First-principles data

HSE06 predicts that LaGa2 (I41/amd) (remark: without LO-TO splitting) has a highest zone-center phonon frequency of 239 cm⁻¹.
PET-OMAD-S (machine-learned potential) gives B31 NiSi (remark: without LO-TO splitting) a highest zone-center phonon frequency of 409 cm⁻¹. In the lab, NiSi (Pnma) shows a highest zone-centre phonon of 398 cm⁻¹ (film, Raman scattering at room temperature).
vdW-DF2 predicts that hexagonal SrAg<sub>3</sub>Si<sub>2</sub> (P6/mmm, #191) (remark: without LO-TO splitting) has a highest zone-center phonon frequency of 187 cm⁻¹.
r2SCAN gives MgGeN2 (I-42d) (at 6 GPa) (remark: without LO-TO splitting) a highest zone-center phonon frequency of 784 cm⁻¹.
PBEsol predicts that rhombohedral BaGa<sub>2</sub>As<sub>2</sub>O<sub>7</sub> (R32, #155) (remark: without LO-TO splitting) has a highest zone-center phonon frequency of 934 cm⁻¹.
HSE06 predicts that tetragonal SrCd<sub>2</sub>PtPb (I4mm, #107) (remark: without LO-TO splitting) has a highest zone-center phonon frequency of 140 cm⁻¹.
PBEsol gives AuNSr₂ (R3m) (remark: without LO-TO splitting) a highest zone-center phonon frequency of 362 cm⁻¹.
PBEsol gives orthorhombic Ti<sub>5</sub>Ga (Cmmm, #65) (remark: without LO-TO splitting) a highest zone-center phonon frequency of 258 cm⁻¹.
MACE-MPA-0 (machine-learned potential) predicts that In3Al3Sb2As4 (P3m1) (-2% biaxial strain in the (11-20) plane) (remark: without LO-TO splitting) has a highest zone-center phonon frequency of 351 cm⁻¹.
MACE-MPA-0+D3(BJ) (machine-learned potential) predicts that monoclinic Zn<sub>3</sub>AsCl<sub>2</sub>I (Pm, #6) (remark: without LO-TO splitting) has a highest zone-center phonon frequency of 263 cm⁻¹.
PET-OMat-S (machine-learned potential) predicts that cubic CaMnCr<sub>4</sub>Se<sub>8</sub> (F-43m, #216) (remark: without LO-TO splitting) has a highest zone-center phonon frequency of 269 cm⁻¹.
r2SCAN gives trigonal LaY<sub>2</sub>LuO<sub>6</sub> (P3m1, #156) (-0.5% biaxial strain in the (0001) plane) (remark: without LO-TO splitting) a highest zone-center phonon frequency of 553 cm⁻¹.
optB88-vdW predicts that orthorhombic NbPSe (Immm, #71) (remark: without LO-TO splitting) has a highest zone-center phonon frequency of 339 cm⁻¹.
Stillinger-Weber (force field) gives Hg8SeTe7 (P3m1) (remark: without LO-TO splitting) a highest zone-center phonon frequency of 200 cm⁻¹.
HSE06 predicts that tetragonal HfZrV<sub>2</sub>Si<sub>2</sub> (I4mm, #107) (remark: without LO-TO splitting) has a highest zone-center phonon frequency of 387 cm⁻¹.
HSE06 gives hexagonal Rb<sub>3</sub>AgTe (P6<sub>3</sub>/m, #176) (on the lattice of Cs3AgTe) (remark: without LO-TO splitting) a highest zone-center phonon frequency of 128 cm⁻¹.
PET-OMat-S (machine-learned potential) predicts that Cd2Mg2SeTe3 (P3m1) (remark: without LO-TO splitting) has a highest zone-center phonon frequency of 265 cm⁻¹.
HSE06 gives orthorhombic CoPS (Pmn2<sub>1</sub>, #31) (remark: without LO-TO splitting) a highest zone-center phonon frequency of 504 cm⁻¹.
PBEsol gives Zn4OTe3 (P-43m) (-1.5% biaxial strain in the (001) plane) (remark: without LO-TO splitting) a highest zone-center phonon frequency of 346 cm⁻¹.
SevenNet-0 (machine-learned potential) predicts that rhombohedral InGa<sub>2</sub>B<sub>2</sub>Sb<sub>5</sub> (R3m, #160) (at 1.5 GPa) (remark: doubtful: it relaxed to a cell whose proportions differ from the given one's by over 8%; without LO-TO splitting) has a highest zone-center phonon frequency of 479 cm⁻¹.
PBEsol gives In2Ga2AlSb5 (I-4m2) (remark: without LO-TO splitting) a highest zone-center phonon frequency of 314 cm⁻¹.
PET-OMAD-S (machine-learned potential) predicts that Ga4PAs2Sb (P-42m) (remark: without LO-TO splitting) has a highest zone-center phonon frequency of 322 cm⁻¹.
PBEsol gives rhombohedral Ca<sub>4</sub>N<sub>2</sub>BrI (R-3m, #166) (remark: without LO-TO splitting) a highest zone-center phonon frequency of 476 cm⁻¹.
PBEsol gives orthorhombic Sr<sub>2</sub>HfTe<sub>4</sub> (Pbam, #55) (remark: without LO-TO splitting) a highest zone-center phonon frequency of 165 cm⁻¹.
r2SCAN predicts that D03 Fe<sub>3</sub>Al (-1% biaxial strain in the (001) plane) (remark: without LO-TO splitting) has a highest zone-center phonon frequency of 361 cm⁻¹.
r2SCAN gives tetragonal In<sub>2</sub>Ga<sub>3</sub>As<sub>4</sub>Bi (I-4m2, #119) (remark: without LO-TO splitting) a highest zone-center phonon frequency of 253 cm⁻¹.
PBEsol gives rhombohedral Mg<sub>3</sub>Zn<sub>2</sub>S<sub>3</sub>Se<sub>2</sub> (R3m, #160) (-1.5% uniaxial strain along [1-100]) (remark: without LO-TO splitting) a highest zone-center phonon frequency of 384 cm⁻¹.
Hartree-Fock predicts that FeLiO₆Zr₂ (R3) (remark: without LO-TO splitting) has a highest zone-center phonon frequency of 761 cm⁻¹.
HSE06 predicts that tetragonal Mg<sub>4</sub>ZrAg (P4/mmm, #123) (remark: without LO-TO splitting) has a highest zone-center phonon frequency of 254 cm⁻¹.
MACE-MPA-0 (machine-learned potential) gives tetragonal Mn<sub>4</sub>Fe (I4/m, #87) (at 6 GPa) (remark: without LO-TO splitting) a highest zone-center phonon frequency of 239 cm⁻¹.
PET-OMat-S (machine-learned potential) gives hexagonal Ta<sub>2</sub>GeB (P6<sub>3</sub>/mmc, #194) (remark: without LO-TO splitting) a highest zone-center phonon frequency of 659 cm⁻¹.
r2SCAN gives tetragonal Ru<sub>3</sub>Zn (P4/mmm, #123) (remark: without LO-TO splitting) a highest zone-center phonon frequency of 236 cm⁻¹.